Computed values

Compound, Space group, System, Method, Remark, Result, experiment
sodium indium telluride NaInTe2, "R-3m, no. 166", -, PBEsol, -, formation enthalpy -0.51 eV per atom, -
hafnium gallium nitride Hf2GaN, "R3m, no. 160", under 7.5 GPa, MACE-MPA-0 (machine-learned potential), -, average volume per atom 14.9 Å3/atom, -
Ga2SiS, "I-42d, no. 122", -, GAM, doubtful, directional harmonic mean hole mass ⟨1/m_h*⟩⁻¹ 0.369 m₀, -
intermetallic Zr3Sc2Zn, "P4/mmm, no. 123", -, PBEsol, -, formation enthalpy -0.07 eV per atom, -
intermetallic PtAg3, "P4/mmm, no. 123", -, HISS, -, computed energy gap 0.00 eV, -
aluminum silicide Al6Si5, "R-3c, no. 167", constrained to the Al6Ge5 lattice, MACE-MPA-0 (machine-learned potential), without LO-TO splitting, maximum zone-center phonon frequency (no LO-TO splitting) 319 cm^-1, -
LiTaOsGe, F-43m, -, PBEsol, -, directional harmonic mean hole mass ⟨1/m_h*⟩⁻¹ 0.477 m₀; Hill shear modulus 89.79 GPa; VRH-averaged elastic modulus E 235.2 GPa; single-crystal elastic constant C11 273.3 GPa; single-crystal elastic constant C12 171.8 GPa, -
Ca4SnTe5, I4/mmm, -, TASK, -, electron band mass 0.13 m₀, -
Ga6P3SbAs2, "Cm, no. 8", -, MACE-MPA-0 (machine-learned potential), without LO-TO splitting, maximum zone-center phonon frequency (no LO-TO splitting) 342 cm^-1, -
RbLi2CuSe2, I4mm, -, r2SCAN, -, directional harmonic mean hole mass ⟨1/m_h*⟩⁻¹ 0.992 m₀; median optical transition energy 5.968 eV, -
lanthanum yttrium sulfide LaYS2, "R-3m, no. 166", -, WC+SOC, -, density of states N(E) averaged over approximately E_F ± 0.2 eV 0.525 states/eV per atom; average v_F 6.165 10⁵ m/s, -
ordered Ba0.25Sr0.75O, "Pm-3m, no. 221", under 6 GPa, N12-SX, -, computed energy gap 3.83 eV, -
ordered Mg0.25Cd0.25Zn0.5S, "P-42m, no. 111", -, PBEsol, -, direction-averaged optical dielectric constant 5.612; isotropically averaged refractive index n(λ → ∞) 2.369; birefringence Δn (n_e − n_o) 0.002, -
RbIrF6, R-3m, on the lattice of KIrF6, PBEsol, -, net magnetization 0.25 Bohr magnetons per atom, -
titanium molybdenum nitride TiMoN2, "P312, no. 149", -, PBEsol, -, formation enthalpy -1.18 eV per atom, -
CsMg4PAs2, "P4/mmm, no. 123", "(100) plane strained biaxially by +2%, remaining dimensions unchanged", r²SCAN+SOC, -, computed smallest direct gap 1.738 eV, -
ordered In0.4Ga0.4Al0.2N, "I-4m2, no. 119", -, PBEsol, without LO-TO splitting, maximum zone-center phonon frequency (no LO-TO splitting) 698 cm^-1, -
Mg2AgAlTe4, I-42m, -, PET-OMAD-S (machine-learned potential), -, single-crystal elastic constant C44 18.80 GPa; Hill-averaged Poisson ratio 0.337; polycrystalline P-wave velocity 3.608 km/s; isotropic aggregate V_S 1.787 km/s; Debye characteristic temperature from elastic data 188.8 K, -
scandium yttrium oxide ScYO2, "R-3m, no. 166", -, LDA, -, formation enthalpy -3.16 eV per atom, -
ordered In0.25Ga0.75N, "R3m, no. 160", -, PBEsol, -, min. optical phonon freq. at Γ (imag. as negative) 73.93 cm^-1, -
SiC, "Cmmm, no. 65", biaxially strained by +0.8% in the (001) plane, rev-vdW-DF2, -, average volume per atom 14.8 Å3/atom, "unstrained SiC (27-layer polytype, R3m): volume = 10.34 Å³/atom (diffraction)"
gadolinium cobalt silicide GdCoSi3, "Fmm2, no. 42", -, PBEsol+DMFT, -, largest persistent d-electron local moment in the paramagnet 0.039 μ_B; max. d-shell μ_inst 1.311 μ_B; mass enhancement factor 1.075, -
ordered Sn0.5Ge1.5C, "P3m1, no. 156", biaxially strained by +1.6% in the (0001) plane, r2SCAN, -, min. optical phonon freq. at Γ (imag. as negative) 72.69 cm^-1, -
intermetallic Mn2Co3Al, "Cmmm, no. 65", biaxially strained by +1.5% in the (100) plane, r2SCAN, -, net magnetization 1.35 Bohr magnetons per atom, -
intermetallic TiRhCu, "C2/c, no. 15", -, HISS, -, density of states N(E) averaged over approximately E_F ± 0.2 eV 0.271 states/eV per atom, -
silver gallium telluride AgGaTe2, "P1, no. 1", -, r2SCAN, -, average volume per atom 32.1 Å3/atom, AgGaTe2 (I-42d): volume = 29.51 Å³/atom (diffraction)
VFe2Rh, I4/mmm, -, PBEsol, doubtful, average volume per atom 11.7 Å3/atom, -
ZrSn2Te6, R-3, -, r²SCAN+D3(BJ), -, formation enthalpy -0.39 eV per atom, -
AgNCS, P21/m, -, LDA, doubtful: it relaxed to a cell whose proportions differ from the given one's by over 8%, maximum zone-centre phonon frequency ω_max of the modelled cell 2066 cm^-1, -
In2Al5N4As3, "Cm, no. 8", -, PBEsol, -, density of states N(E) averaged over approximately E_F ± 0.4 eV 0.115 states/eV per atom; Hill shear modulus 48.63 GPa; VRH-averaged elastic modulus E 127.2 GPa; Hill-averaged Poisson ratio 0.307; calculated Vickers hardness (empirical relation) 7.344 GPa; polycrystalline P-wave velocity 6.042 km/s, -
NiCdGa, Amm2, -, LDA, -, formation enthalpy -0.16 eV per atom, -
intermetallic MnNi2Ga, "P4/mmm, no. 123", constrained to the MnIr2Ga lattice, HSE06, -, net magnetization 1.50 Bohr magnetons per atom, "unstrained MnNi2Ga (L21, Fm-3m): saturation moment per atom = 1.04 μB (spontaneous magnetisation at 4.2 or 5 K)"